1. Ba2ZrSnO6 (Fm-3m), at 5 GPa: B3LYP calculated electronic band gap 6.2 eV; vs expt.: BaZr0.5Sn0.5O3 (alloy, Pm-3m) at ambient pressure: band gap = 4.2 eV (UV-vis diffuse reflectance at room temperature)
2. ordered In0.5Ga0.5Bi (P3m1, No. 156): HSE06 hybrid DFT calculated electronic band gap 0.0 eV
3. MnHfGe (P-62m, No. 189): WC calculated electronic band gap 0.0 eV
4. TiZr2Pb3O9 (Pm, No. 6): DFT (PBEsol) calculated electronic band gap 2.5 eV
5. TiSrO3 (Amm2, No. 38), +1.5% axial strain in the [001] direction: GW (G₀W₀@LDA) calculated electronic band gap 3.8 eV; vs expt.: TiSrO3 (perovskite): band gap = 3.2 eV (n-type anode, band-gap light photon energy)
6. GaIn2PAs2 (P3m1, No. 156): r2SCAN meta-GGA calculated electronic band gap 0.2 eV
7. Sn6SeTe5 (P2/m), on the lattice of Pb6SeTe5: DFT (PBEsol) calculated electronic band gap 0.0 eV
8. 2H-AgInO2 (P63/mmc): r2SCAN meta-GGA calculated electronic band gap 0.6 eV; vs expt.: AgInO2 (α, delafossite, R-3m): band gap = 1.9 eV